Relaxed structures from a DFT study of interstitial Ta in ZrSiO4 (I41/amd)

They can include metastable forms and reference structures, such as a clean host or a free molecule. Learned potentials proposed many of the starting structures, and made any amorphous part.

A periodic cell (O64Si16TaZr16, charge -1, net moment 2 μB), relaxed in HSE06 with forces of up to 0.14 eV/Å left:
97
Lattice="6.6226 -6.6226 5.988 6.6226 6.6226 5.988 -6.6226 -6.6226 5.988" pbc="T T T"
O 0.442 0.257 0.895
O -1.176 -1.67 2.636
O 1.283 -1.714 2.691
Si 0.047 -1.614 3.728
Zr 3.256 1.621 3.733
O 3.388 -2.916 4.181
O 3.332 -0.471 4.159
O -0.022 -2.842 4.796
O -0.004 -0.402 4.809
Zr -0.024 -4.938 5.217
Si 3.337 -1.682 5.238
O -4.45 -4.928 5.604
O 2.055 -4.84 5.571
O 4.544 1.625 5.648
O -2.067 -4.984 5.673
O 2.12 1.629 5.678
O 4.499 -5.099 5.821
O 2.099 -1.666 6.278
O 4.532 -1.689 6.341
Zr 6.781 4.841 6.603
Si -3.293 -4.991 6.737
Si 3.139 -4.875 6.737
Zr 0.008 -1.646 6.704
Si 3.345 1.616 6.732
Zr 6.635 -1.708 6.758
O 0.015 -3.75 7.148
O 6.668 2.782 7.113
O 0.019 -6.169 7.152
O 6.715 -3.742 7.191
O 6.615 0.372 7.168
Ta 5.054 -6.496 7.447
O 2.944 -6.178 7.723
O -3.305 -6.215 7.797
O -3.322 -3.782 7.809
O 3.227 -3.703 7.815
O 3.338 0.403 7.81
O 3.325 2.806 7.83
Zr -3.284 -8.312 8.227
Si 0.003 -4.962 8.241
Si 6.638 1.603 8.211
Zr 3.244 -8.365 8.279
Zr 3.329 -1.651 8.253
Si 6.388 -4.791 8.447
O -1.223 -1.739 8.608
O 1.227 -1.665 8.592
O -1.233 -8.297 8.672
O 1.17 -8.321 8.682
O 5.438 -1.658 8.715
O 7.868 -1.648 8.668
O -1.237 -4.991 9.289
O 1.208 -4.976 9.326
O 7.851 1.638 9.28
O 5.421 1.659 9.292
O 7.782 -4.945 9.367
Zr 3.428 -4.986 9.702
O 5.463 -4.226 9.705
Si 0.008 -1.717 9.655
Zr 3.336 1.64 9.72
Zr 9.932 1.621 9.703
Si -0.032 -8.33 9.759
Si 6.679 -1.628 9.772
O 3.305 -7.096 10.14
O 3.281 -2.868 10.129
O 9.925 -2.908 10.129
O 3.328 -9.531 10.178
O 9.945 -0.464 10.184
O 3.349 -0.442 10.166
O 0.069 -2.936 10.722
O -0.028 -0.487 10.677
O -0.012 -9.542 10.831
O -0.017 -7.11 10.82
O 6.652 -0.369 10.795
O 6.869 -2.739 10.947
Si 3.316 -8.294 11.229
Zr 0.024 -5.026 11.196
Si 3.402 -1.686 11.211
Si 9.946 -1.715 11.221
Zr 0.122 -11.66 11.273
Zr 6.639 -4.876 11.304
O 4.536 -5.08 11.712
O 2.098 -5.027 11.657
O 11.212 -1.782 12.239
O 2.104 -8.297 12.305
O 4.528 -8.286 12.3
O 2.228 -1.745 12.308
O 4.625 -1.685 12.271
O 8.775 -1.688 12.338
Si 3.299 -5.025 12.733
Zr 6.678 -1.621 12.757
O 6.62 -6.202 13.189
O 6.618 -3.759 13.204
O 3.288 -6.223 13.835
O 3.332 -3.801 13.809
Zr 3.314 -8.319 14.215
Si 6.612 -4.992 14.266
O 5.399 -4.994 15.345
O 7.854 -4.994 15.312

A periodic cell (O64Si16TaZr16, charge +4, net moment 1 μB), relaxed in DD-RSH-CAM with forces of up to 0.11 eV/Å left:
97
Lattice="6.6226 -6.6226 5.988 6.6226 6.6226 5.988 -6.6226 -6.6226 5.988" pbc="T T T"
Ta 1.803 0.06 1.875
O -1.292 -1.754 2.659
O 1.091 -1.591 2.663
Si -0.144 -1.666 3.779
Zr 3.507 1.799 3.839
O 3.147 -0.456 3.971
O 3.359 -2.882 4.173
O -0.018 -2.87 4.818
O -0.073 -0.413 4.788
Zr 0.035 -4.97 5.221
Si 3.25 -1.61 5.189
O -2.122 -4.835 5.531
O 2.126 1.654 5.583
O 2.103 -4.962 5.666
O 4.511 -5.011 5.659
O 4.545 1.669 5.664
O -4.617 -5.223 6.222
O 4.484 -1.542 6.234
O 2.061 -1.628 6.275
Zr 6.39 4.785 6.643
Si -3.122 -4.802 6.737
Zr 6.593 -1.628 6.733
Si 3.293 1.66 6.707
Si 3.302 -4.953 6.751
Zr -0.027 -1.663 6.756
O -0.017 -6.171 7.14
O 6.453 -3.753 7.101
O 6.655 0.434 7.137
O 6.673 2.834 7.135
O -0.01 -3.761 7.154
O 6.502 -6.234 7.284
O 3.34 -6.153 7.833
O -2.945 -6.081 7.782
O 3.328 -3.731 7.808
O 3.293 0.46 7.784
O 3.296 2.871 7.775
O -3.156 -3.688 7.866
Si 0.038 -4.968 8.22
Si 6.422 -4.848 8.229
Zr 3.284 -1.648 8.211
Si 6.663 1.624 8.219
Zr -3.011 -8.578 8.268
Zr 3.26 -8.248 8.258
O 5.377 -1.672 8.647
O 7.798 -1.695 8.637
O -1.108 -8.31 8.67
O 1.246 -8.265 8.65
O -1.222 -1.632 8.661
O 1.199 -1.636 8.656
O 7.867 -5.072 9.049
O 1.239 -4.976 9.298
O 5.438 1.65 9.254
O 7.847 1.647 9.315
O -1.138 -4.966 9.35
O 5.39 -4.87 9.404
Zr 3.397 1.673 9.593
Si 6.596 -1.675 9.721
Si -0.01 -1.639 9.724
Si 0.091 -8.295 9.756
Zr 3.282 -4.949 9.75
Zr 9.916 1.598 9.762
O 9.892 -0.438 10.148
O 3.23 -9.519 10.166
O 3.307 -7.076 10.153
O 3.216 -2.83 10.198
O 9.896 -2.843 10.173
O 3.322 -0.384 10.176
O 0.046 -9.506 10.812
O 0.037 -7.08 10.805
O -0.024 -2.876 10.795
O 6.659 -2.895 10.798
O 6.594 -0.46 10.796
O -0.032 -0.469 10.858
Zr -0.087 -11.57 11.189
Si 3.288 -8.289 11.227
Zr 0.067 -5.019 11.213
Si 3.317 -1.6 11.232
Si 9.858 -1.625 11.22
Zr 6.577 -4.961 11.343
O 2.113 -5.003 11.643
O 4.526 -4.982 11.686
O 2.088 -8.305 12.316
O 4.509 -8.282 12.29
O 4.538 -1.737 12.297
O 11.07 -1.662 12.284
O 8.688 -1.615 12.308
O 2.121 -1.452 12.404
Si 3.308 -5.048 12.72
Zr 6.663 -1.641 12.691
O 6.656 -6.161 13.172
O 6.66 -3.76 13.182
O 3.307 -6.216 13.811
O 3.28 -3.854 13.81
Zr 3.29 -8.241 14.207
Si 6.665 -4.967 14.267
O 5.423 -4.954 15.312
O 7.847 -4.979 15.395

A periodic cell (O64Si16TaZr16, charge +3), relaxed in DD-RSH-CAM with forces of up to 0.12 eV/Å left:
97
Lattice="6.6226 -6.6226 5.988 6.6226 6.6226 5.988 -6.6226 -6.6226 5.988" pbc="T T T"
O 1.152 -1.539 2.558
O -1.268 -1.753 2.709
Si -0.022 -1.628 3.74
Zr 3.379 1.667 3.765
O 3.31 -0.464 4.114
O 3.307 -2.874 4.17
O 0.08 -2.847 4.79
O -0.013 -0.405 4.794
Zr 0.026 -4.966 5.218
Si 3.303 -1.645 5.24
O 4.443 -4.96 5.618
O -2.055 -4.856 5.57
O 2.071 1.636 5.568
O 4.49 1.65 5.645
O 2.068 -4.983 5.672
O -4.509 -5.029 5.857
O 2.1 -1.642 6.318
O 4.518 -1.638 6.303
Si 3.27 -4.975 6.748
Si -3.109 -4.853 6.735
Zr 6.633 -1.641 6.746
Si 3.255 1.645 6.696
Zr 6.365 4.725 6.749
Zr 0.016 -1.664 6.761
Ta -5.103 -6.568 7.051
O -0.029 -6.162 7.144
O 6.476 -3.72 7.11
O 6.636 2.751 7.144
O 6.191 -6.127 7.212
O -0.018 -3.739 7.176
O 6.623 0.387 7.153
O -3.138 -6.233 7.666
O 3.308 -6.175 7.832
O 3.313 -3.766 7.811
O 3.266 0.449 7.79
O 3.253 2.848 7.785
O -3.153 -3.753 7.868
Si 0.001 -4.964 8.228
Si 6.419 -4.856 8.226
Zr 3.329 -1.669 8.214
Si 6.616 1.57 8.233
Zr -3.154 -8.412 8.303
Zr 3.263 -8.276 8.256
O 7.84 -1.697 8.645
O -1.169 -8.292 8.674
O 1.222 -8.253 8.655
O 7.923 -5.253 8.74
O 5.419 -1.676 8.664
O -1.18 -1.555 8.738
O 1.242 -1.64 8.702
O -1.21 -5.012 9.316
O 1.2 -4.969 9.312
O 5.399 1.624 9.273
O 7.812 1.612 9.315
O 5.426 -4.848 9.444
Zr 3.341 1.656 9.642
Si 0.04 -8.261 9.738
Zr 3.267 -4.984 9.746
Si 6.639 -1.683 9.732
Zr 9.871 1.614 9.745
Si 0.051 -1.627 9.792
O 3.34 -2.887 10.135
O 3.261 -9.522 10.163
O 3.321 -7.086 10.168
O 9.882 -2.888 10.154
O 9.892 -0.462 10.156
O 3.382 -0.43 10.182
O 0.019 -9.479 10.791
O 0.022 -7.07 10.812
O -0.053 -2.89 10.807
O 6.694 -2.912 10.793
O 6.617 -0.468 10.803
O 0.16 -0.458 10.993
Zr -0.172 -11.487 11.163
Si 3.324 -8.303 11.239
Zr 0.001 -5.013 11.215
Si 3.452 -1.691 11.185
Si 9.847 -1.675 11.215
Zr 6.532 -4.964 11.357
O 2.082 -4.979 11.646
O 4.488 -4.984 11.707
O 2.124 -8.321 12.325
O 4.544 -8.298 12.313
O 4.606 -1.766 12.297
O 2.219 -1.654 12.278
O 8.671 -1.65 12.305
O 11.027 -1.686 12.309
Si 3.263 -4.997 12.745
Zr 6.656 -1.639 12.716
O 6.629 -6.176 13.175
O 6.625 -3.77 13.185
O 3.271 -6.193 13.822
O 3.266 -3.791 13.827
Zr 3.33 -8.258 14.237
Si 6.629 -4.978 14.257
O 5.387 -4.98 15.305
O 7.804 -4.985 15.369

A periodic cell (O64Si16TaZr16, charge +2, net moment 1 μB), relaxed in DD-RSH-CAM:
97
Lattice="6.6226 -6.6226 5.988 6.6226 6.6226 5.988 -6.6226 -6.6226 5.988" pbc="T T T"
Ta 1.647 0.081 1.498
O -1.258 -1.741 2.679
O 1.182 -1.622 2.673
Si -0.058 -1.667 3.751
Zr 3.426 1.68 3.769
O 3.326 -0.451 4.143
O 3.338 -2.885 4.196
O 0.024 -2.871 4.812
O -0.043 -0.428 4.796
Zr 0.032 -4.979 5.207
Si 3.307 -1.648 5.245
O -2.075 -4.846 5.53
O 4.466 -4.971 5.626
O 2.087 1.637 5.577
O 4.509 1.658 5.644
O 2.079 -4.982 5.66
O -4.546 -5.15 6.009
O 2.091 -1.649 6.308
O 4.514 -1.636 6.318
Si 3.28 -4.974 6.739
Si -3.082 -4.869 6.737
Zr -0.008 -1.672 6.74
Zr 6.615 -1.637 6.735
Si 3.271 1.644 6.691
Zr 6.462 4.849 6.659
O -0.013 -6.173 7.14
O 6.474 -3.732 7.117
O 6.634 0.42 7.14
O 6.645 2.813 7.119
O 6.217 -6.157 7.225
O -0.013 -3.764 7.156
O -2.92 -6.16 7.736
O 3.309 -6.173 7.821
O 3.309 -3.764 7.804
O -3.179 -3.734 7.844
O 3.282 0.445 7.779
O 3.269 2.845 7.776
Zr 3.284 -8.275 8.229
Si 0.016 -4.974 8.222
Si 6.376 -4.866 8.225
Zr 3.303 -1.673 8.22
Si 6.635 1.625 8.206
Zr -3.162 -8.4 8.301
O 7.815 -1.691 8.639
O -1.218 -1.637 8.643
O -1.131 -8.309 8.658
O 1.246 -8.27 8.656
O 5.397 -1.678 8.665
O 1.205 -1.648 8.652
O 7.835 -5.145 8.96
O 5.412 1.64 9.246
O -1.17 -4.97 9.335
O 1.217 -4.982 9.3
O 7.822 1.636 9.304
O 5.367 -4.844 9.43
Zr 3.36 1.65 9.618
Si 0.059 -8.289 9.739
Si 6.616 -1.682 9.729
Si -0.01 -1.648 9.715
Zr 9.9 1.627 9.733
Zr 3.262 -4.979 9.755
O 3.27 -2.87 10.149
O 9.887 -2.881 10.145
O 9.898 -0.46 10.141
O 3.248 -9.532 10.156
O 3.315 -7.089 10.152
O 3.338 -0.427 10.166
O 0.032 -9.504 10.803
O 0.021 -7.082 10.807
O -0.039 -2.884 10.764
O 6.671 -2.909 10.792
O -0.029 -0.451 10.817
O 6.604 -0.466 10.797
Zr -0.13 -11.564 11.191
Si 3.302 -8.306 11.219
Zr 0.02 -4.995 11.216
Si 3.353 -1.666 11.211
Si 9.862 -1.666 11.21
Zr 6.559 -4.973 11.33
O 2.097 -4.988 11.646
O 4.508 -4.983 11.702
O 2.104 -8.314 12.309
O 4.521 -8.301 12.284
O 4.556 -1.742 12.28
O 11.051 -1.686 12.291
O 2.116 -1.621 12.293
O 8.674 -1.648 12.293
Si 3.285 -5 12.743
Zr 6.635 -1.653 12.72
O 6.638 -6.178 13.17
O 6.651 -3.777 13.172
O 3.285 -6.204 13.809
O 3.274 -3.811 13.83
Zr 3.304 -8.26 14.212
Si 6.648 -4.978 14.257
O 5.411 -4.965 15.304
O 7.833 -4.985 15.371

A periodic cell (O64Si16TaZr16, charge +1), relaxed in DD-RSH-CAM with forces of up to 0.18 eV/Å left:
97
Lattice="6.6226 -6.6226 5.988 6.6226 6.6226 5.988 -6.6226 -6.6226 5.988" pbc="T T T"
Ta 1.658 0.124 1.517
O -1.281 -1.753 2.693
O 1.151 -1.602 2.662
Si -0.072 -1.661 3.747
Zr 3.375 1.63 3.71
O 3.328 -2.896 4.211
O 3.372 -0.463 4.179
O 0.037 -2.865 4.809
O -0.058 -0.426 4.797
Zr 0.046 -4.979 5.196
Si 3.319 -1.668 5.26
O -2.044 -4.806 5.501
O 4.475 -4.971 5.634
O 2.076 1.617 5.581
O 4.501 1.645 5.633
O 2.088 -4.983 5.657
O -4.511 -5.113 5.96
O 4.519 -1.661 6.339
O 2.096 -1.647 6.314
Si 3.285 -4.977 6.741
Si -3.056 -4.874 6.703
Zr -0.007 -1.673 6.732
Zr 6.619 -1.646 6.736
Si 3.272 1.635 6.681
Zr 6.493 4.897 6.654
O 0.006 -6.171 7.134
O 6.476 -3.74 7.13
O 6.631 0.417 7.139
O 6.655 2.818 7.111
O -0.008 -3.762 7.153
O 6.155 -6.162 7.292
O -2.839 -6.171 7.653
O 3.291 -6.174 7.824
O 3.299 -3.764 7.806
O -3.187 -3.747 7.825
O 3.285 0.438 7.776
O 3.262 2.837 7.769
Zr 3.29 -8.277 8.214
Si 0.007 -4.974 8.219
Zr 3.304 -1.675 8.233
Si 6.641 1.632 8.195
Zr -3.192 -8.349 8.314
Si 6.345 -4.866 8.251
O -1.22 -1.653 8.63
O 7.814 -1.689 8.638
O 1.202 -1.642 8.648
O -1.124 -8.303 8.658
O 1.25 -8.277 8.66
O 5.397 -1.683 8.675
O 7.785 -5.093 9.021
O 5.416 1.644 9.232
O -1.18 -4.966 9.327
O 1.205 -4.981 9.302
O 7.824 1.632 9.301
O 5.327 -4.81 9.45
Zr 3.36 1.655 9.621
Si 0.057 -8.298 9.743
Si -0.017 -1.658 9.707
Si 6.62 -1.682 9.733
Zr 9.917 1.634 9.731
Zr 3.245 -4.979 9.767
O 3.241 -9.527 10.147
O 9.882 -2.893 10.132
O 9.899 -0.47 10.136
O 3.309 -7.084 10.157
O 3.253 -2.862 10.155
O 3.353 -0.424 10.166
O 0.037 -9.512 10.811
O 0.023 -7.09 10.813
O -0.025 -2.885 10.756
O 6.678 -2.904 10.798
O -0.056 -0.452 10.793
O 6.611 -0.46 10.792
Zr -0.09 -11.597 11.237
Si 3.3 -8.306 11.215
Zr -0.006 -4.984 11.215
Si 3.366 -1.659 11.219
Si 9.866 -1.682 11.202
Zr 6.56 -4.965 11.318
O 2.091 -4.992 11.648
O 4.502 -4.98 11.715
O 2.105 -8.316 12.309
O 4.522 -8.308 12.276
O 4.582 -1.762 12.264
O 8.674 -1.659 12.287
O 11.05 -1.684 12.287
O 2.149 -1.592 12.311
Zr 6.63 -1.653 12.732
Si 3.276 -4.994 12.753
O 6.632 -6.182 13.171
O 6.657 -3.784 13.175
O 3.287 -6.21 13.809
O 3.259 -3.811 13.839
Zr 3.301 -8.276 14.216
Si 6.648 -4.984 14.263
O 5.419 -4.972 15.315
O 7.841 -4.998 15.366

A periodic cell (O64Si16TaZr16, net moment 1 μB), relaxed in DD-RSH-CAM with forces of up to 0.14 eV/Å left:
97
Lattice="6.6226 -6.6226 5.988 6.6226 6.6226 5.988 -6.6226 -6.6226 5.988" pbc="T T T"
Ta 1.654 0.169 1.512
O -1.277 -1.754 2.705
O 1.158 -1.617 2.687
Zr 3.324 1.599 3.677
Si -0.062 -1.664 3.755
O 3.32 -2.903 4.208
O 3.384 -0.47 4.183
O 0.034 -2.866 4.823
O -0.064 -0.43 4.804
Zr 0.054 -4.98 5.197
Si 3.321 -1.676 5.254
O -2.01 -4.802 5.519
O 4.485 -4.969 5.636
O 2.078 1.609 5.601
O 4.506 1.632 5.646
O 2.096 -4.988 5.657
O -4.45 -5.022 5.835
O 4.519 -1.671 6.337
O 2.098 -1.649 6.311
Si 3.296 -4.98 6.739
Si -3.066 -4.857 6.69
Zr -0.008 -1.67 6.735
Zr 6.621 -1.652 6.725
Si 3.279 1.63 6.691
Zr 6.526 4.913 6.689
O 0.011 -6.175 7.137
O 6.489 -3.735 7.131
O 6.627 0.409 7.145
O 6.654 2.811 7.118
O 0 -3.761 7.161
O 6.143 -6.156 7.31
O -2.832 -6.162 7.632
O 3.286 -6.178 7.822
O 3.292 -3.763 7.8
O -3.195 -3.737 7.82
O 3.289 0.434 7.787
O 3.263 2.833 7.78
Zr 3.296 -8.284 8.213
Si -0.003 -4.978 8.222
Zr 3.305 -1.671 8.23
Si 6.637 1.626 8.201
Zr -3.224 -8.332 8.282
Si 6.356 -4.854 8.263
O -1.219 -1.661 8.632
O 7.813 -1.683 8.639
O -1.13 -8.308 8.651
O 1.248 -8.282 8.661
O 5.398 -1.685 8.672
O 1.2 -1.643 8.652
O 7.728 -5.007 9.136
O 5.413 1.64 9.241
O -1.19 -4.968 9.325
O 1.198 -4.985 9.303
O 7.826 1.627 9.302
O 5.297 -4.806 9.433
Si 0.048 -8.305 9.74
Si -0.019 -1.666 9.714
Si 6.618 -1.677 9.731
Zr 9.934 1.639 9.729
Zr 3.341 1.653 9.658
Zr 3.237 -4.981 9.766
O 3.255 -9.514 10.144
O 3.258 -2.865 10.14
O 9.879 -2.895 10.132
O 9.906 -0.471 10.141
O 3.306 -7.081 10.159
O 3.36 -0.43 10.159
O 0.038 -9.515 10.81
O 0.017 -7.092 10.809
O -0.019 -2.892 10.761
O 6.664 -2.89 10.804
O -0.067 -0.458 10.789
O 6.613 -0.457 10.79
Si 3.301 -8.301 11.218
Zr -0.023 -4.981 11.217
Si 3.358 -1.663 11.211
Si 9.875 -1.689 11.206
Zr -0.043 -11.623 11.264
Zr 6.578 -4.967 11.285
O 2.089 -4.997 11.648
O 4.504 -4.984 11.706
O 2.106 -8.308 12.309
O 4.522 -8.307 12.279
O 4.577 -1.759 12.255
O 8.676 -1.662 12.287
O 11.056 -1.69 12.295
O 2.141 -1.609 12.283
Si 3.28 -4.999 12.747
Zr 6.624 -1.659 12.734
O 6.628 -6.187 13.162
O 6.655 -3.786 13.166
O 3.292 -6.216 13.805
O 3.261 -3.817 13.833
Zr 3.3 -8.281 14.227
Si 6.64 -4.988 14.253
O 5.416 -4.984 15.306
O 7.838 -5.006 15.348

A periodic cell (O64Si16TaZr16, charge -1), relaxed in DD-RSH-CAM with forces of up to 0.19 eV/Å left:
97
Lattice="6.6226 -6.6226 5.988 6.6226 6.6226 5.988 -6.6226 -6.6226 5.988" pbc="T T T"
Ta 1.733 0.199 1.639
O -1.26 -1.727 2.684
O 1.163 -1.622 2.701
Zr 3.193 1.478 3.446
Si -0.059 -1.667 3.761
O 3.32 -2.941 4.239
O 3.499 -0.521 4.224
O 0.012 -2.873 4.821
O -0.063 -0.449 4.82
Zr 0.018 -4.976 5.208
Si 3.346 -1.705 5.276
O -2.062 -4.818 5.494
O 4.49 -4.975 5.649
O 2.076 1.59 5.633
O 2.082 -4.994 5.654
O -4.5 -5.059 5.802
O 4.599 1.648 5.794
O 2.104 -1.656 6.316
O 4.531 -1.716 6.375
Si 3.28 -4.987 6.735
Si -3.127 -4.844 6.687
Zr -0.01 -1.664 6.741
Zr 6.63 -1.636 6.742
Si 3.288 1.625 6.694
Zr 6.534 4.898 6.698
O 0.008 -6.171 7.125
O 6.503 -3.734 7.129
O 6.673 2.853 7.148
O 6.24 -6.169 7.245
O -0.019 -3.76 7.16
O 6.658 0.418 7.161
O -2.79 -6.205 7.55
O -3.031 -3.636 7.718
O 3.285 -6.198 7.799
O 3.262 -3.769 7.791
O 3.276 0.427 7.808
O 3.242 2.834 7.797
Zr 3.286 -8.299 8.212
Si -0.027 -4.981 8.226
Si 6.354 -4.872 8.244
Zr 3.307 -1.674 8.239
Si 6.636 1.64 8.204
Zr -3.221 -8.319 8.309
O -1.114 -8.297 8.636
O 7.81 -1.676 8.633
O 1.257 -8.274 8.666
O 5.401 -1.678 8.681
O -1.199 -1.614 8.653
O 1.209 -1.64 8.661
O 5.409 1.646 9.235
O -1.191 -4.999 9.335
O 1.195 -4.979 9.284
O 7.6 -5.047 9.274
O 7.816 1.636 9.313
O 5.237 -4.834 9.362
Si 0.05 -8.289 9.733
Si 6.623 -1.676 9.734
Si 0 -1.639 9.729
Zr 3.332 1.644 9.662
Zr 9.912 1.636 9.726
Zr 3.218 -4.979 9.766
O 3.267 -9.506 10.149
O 3.295 -7.08 10.147
O 3.244 -2.865 10.142
O 9.841 -2.86 10.085
O 3.359 -0.442 10.159
O 9.923 -0.448 10.167
O 0.026 -9.508 10.797
O 0.028 -7.097 10.82
O -0.016 -2.861 10.785
O 6.657 -2.887 10.801
O 6.618 -0.455 10.79
O -0.021 -0.439 10.823
Zr -0.068 -11.577 11.217
Si 3.311 -8.288 11.219
Zr -0.078 -4.984 11.205
Si 3.341 -1.668 11.22
Si 9.879 -1.703 11.193
Zr 6.601 -4.975 11.263
O 2.075 -4.992 11.65
O 4.498 -4.982 11.696
O 4.572 -1.791 12.243
O 2.109 -8.31 12.303
O 4.543 -8.239 12.26
O 8.69 -1.669 12.291
O 11.085 -1.721 12.278
O 2.114 -1.592 12.278
Si 3.274 -4.996 12.741
Zr 6.617 -1.663 12.724
O 6.624 -6.183 13.165
O 6.649 -3.771 13.166
O 3.287 -6.211 13.807
O 3.247 -3.819 13.835
Zr 3.321 -8.283 14.238
Si 6.634 -4.977 14.239
O 5.415 -4.969 15.307
O 7.821 -4.988 15.344

A periodic cell (O64Si16TaZr16, charge -3), relaxed in DD-RSH-CAM with forces of up to 0.17 eV/Å left:
97
Lattice="6.6226 -6.6226 5.988 6.6226 6.6226 5.988 -6.6226 -6.6226 5.988" pbc="T T T"
Ta 1.694 0.176 1.594
O -1.177 -1.695 2.624
O 1.253 -1.741 2.754
Zr 3.31 1.527 3.498
Si -0.016 -1.701 3.742
O 3.355 -2.931 4.253
O 3.31 -0.506 4.264
O -0.036 -2.892 4.83
O -0.039 -0.472 4.793
Zr -0.068 -5.001 5.232
Si 3.304 -1.711 5.303
O -2.151 -4.98 5.583
O 4.466 -5.007 5.641
O 2.064 1.607 5.63
O 2.038 -4.985 5.693
O 4.548 1.626 5.697
O 2.072 -1.716 6.342
O 4.501 -1.655 6.38
Si -3.549 -4.848 6.537
Si 3.283 -4.97 6.724
Zr -0.022 -1.684 6.73
Zr 6.613 -1.655 6.706
Si 3.283 1.623 6.68
Zr 6.571 4.947 6.67
O 6.644 2.83 7.136
O 0 -6.213 7.171
O -0.041 -3.786 7.151
O 6.417 -3.661 7.229
O 6.635 0.417 7.16
O 6.182 -6.175 7.322
O -3.151 -3.706 7.709
O 3.282 -6.169 7.816
O 3.287 -3.757 7.817
O 3.279 0.423 7.771
O 3.273 2.847 7.758
O -2.777 -6.404 7.969
Zr 3.348 -8.247 8.186
Si -0.022 -4.992 8.226
Si 6.646 1.637 8.221
Si 6.389 -4.859 8.27
Zr 3.297 -1.643 8.27
Zr -3.182 -8.373 8.361
O -1.22 -1.678 8.626
O 7.805 -1.693 8.626
O -1.089 -8.406 8.662
O 1.289 -8.299 8.686
O 1.185 -1.667 8.652
O 5.38 -1.638 8.709
O 7.679 -5.056 9.257
O 1.201 -4.972 9.284
O -1.175 -4.933 9.346
O 7.823 1.63 9.322
O 5.418 1.652 9.265
O 5.29 -4.834 9.42
Si -0.029 -1.678 9.714
Si 6.621 -1.675 9.73
Zr 3.31 1.745 9.655
Si 0.079 -8.321 9.761
Zr 3.237 -4.932 9.77
Zr 9.977 1.601 9.765
O 3.536 -9.336 9.995
O 9.898 -2.914 10.096
O 9.894 -0.499 10.133
O 3.295 -0.426 10.142
O 3.306 -6.989 10.165
O 3.252 -2.827 10.184
O 0.01 -7.058 10.777
O -0.001 -2.902 10.765
O 6.661 -2.893 10.794
O -0.086 -0.496 10.794
O 6.632 -0.47 10.804
O 0.017 -9.46 10.876
Si 3.343 -8.244 11.181
Zr -0.046 -4.976 11.228
Si 9.886 -1.724 11.181
O 2.226 -10.81 11.264
Zr 6.607 -4.994 11.267
Si 3.333 -1.601 11.257
Zr 0.329 -11.72 11.483
O 2.081 -4.961 11.655
O 4.503 -4.977 11.708
O 2.121 -8.269 12.25
O 4.537 -8.246 12.266
O 4.59 -1.734 12.255
O 8.69 -1.688 12.271
O 11.08 -1.71 12.267
O 2.151 -1.668 12.374
Zr 6.632 -1.696 12.734
Si 3.279 -5.007 12.753
O 6.612 -6.218 13.115
O 6.66 -3.807 13.143
O 3.239 -6.248 13.774
O 3.277 -3.825 13.834
Zr 3.3 -8.33 14.193
Si 6.589 -5.025 14.231
O 5.297 -5.028 15.146
O 7.809 -5.082 15.266

A periodic cell (O64Si16TaZr16, charge -4, net moment 1 μB), relaxed in DD-RSH-CAM with forces of up to 0.23 eV/Å left:
97
Lattice="6.6226 -6.6226 5.988 6.6226 6.6226 5.988 -6.6226 -6.6226 5.988" pbc="T T T"
O 0.323 0.237 0.934
O 1.192 -1.717 2.624
O -1.26 -1.832 2.804
Si 0.037 -1.741 3.759
Zr 3.27 1.669 3.751
O 3.124 -2.771 4.048
O 3.292 -0.403 4.148
O 0.075 -2.968 4.822
O 0.088 -0.567 4.868
Zr 0.082 -5.097 5.235
Si 3.279 -1.638 5.191
O 4.471 -4.361 5.335
O 2.227 -5.076 5.632
O -4.476 -4.965 5.633
O -2.061 -4.996 5.685
O 2.133 1.6 5.675
O 4.549 1.644 5.674
O 4.514 -1.66 6.229
O 2.109 -1.639 6.293
Zr 6.743 4.881 6.614
Si -3.301 -4.979 6.728
Si 3.598 -4.926 6.652
Zr 0.016 -1.713 6.706
Zr 6.613 -1.683 6.747
Si 3.336 1.618 6.743
O 0.046 -3.824 7.143
O 6.751 -3.717 7.138
O 6.664 0.407 7.142
O 0.017 -6.224 7.15
O 6.654 2.797 7.154
O 3.208 -3.692 7.715
Ta 5.085 -6.477 7.838
O -3.314 -6.198 7.79
O -3.302 -3.779 7.827
O 3.328 0.399 7.794
O 3.306 2.805 7.828
O 2.99 -6.249 7.946
Zr -3.331 -8.284 8.203
Si 0.017 -5.014 8.235
Zr 3.334 -1.692 8.188
Si 6.629 1.595 8.23
Zr 3.199 -8.336 8.368
Si 6.386 -4.625 8.471
O -1.226 -1.758 8.611
O 1.202 -1.702 8.598
O 5.412 -1.486 8.57
O -1.292 -8.316 8.712
O 1.109 -8.332 8.673
O 7.807 -1.795 8.709
O -1.227 -5.012 9.274
O 1.176 -5.004 9.347
O 7.844 -4.854 9.342
O 5.423 1.615 9.302
O 7.84 1.581 9.303
Zr 3.415 -4.975 9.583
O 5.743 -3.57 9.563
Si -0.008 -1.731 9.658
Zr 3.297 1.617 9.744
Zr 9.963 1.707 9.701
Si -0.068 -8.335 9.761
Si 6.542 -1.942 9.761
O 3.291 -2.839 10.085
O 3.235 -9.562 10.235
O 3.231 -7.135 10.247
O 9.991 -2.849 10.221
O 3.332 -0.442 10.169
O 9.983 -0.447 10.154
O 0.018 -2.938 10.738
O -0.016 -0.523 10.69
O 0.033 -9.52 10.824
O -0.025 -7.104 10.807
O 6.531 -0.571 10.776
O 7.084 -2.812 11.104
Zr 0.049 -5.024 11.212
Zr 6.642 -4.94 11.198
Si 3.379 -1.685 11.188
Si 3.285 -8.335 11.285
Si 9.985 -1.612 11.279
Zr -0.093 -11.676 11.357
O 4.543 -4.978 11.614
O 2.079 -4.977 11.695
O 4.524 -8.359 12.309
O 2.192 -1.736 12.27
O 4.581 -1.727 12.265
O 11.238 -1.604 12.326
O 2.102 -8.305 12.383
O 8.825 -1.604 12.391
Si 3.332 -5.005 12.688
Zr 6.689 -1.706 12.743
O 6.641 -6.242 13.132
O 6.588 -3.81 13.224
O 3.335 -6.226 13.754
O 3.342 -3.793 13.776
Si 6.638 -5.059 14.236
Zr 3.278 -8.294 14.261
O 5.413 -5.113 15.265
O 7.863 -5.048 15.28
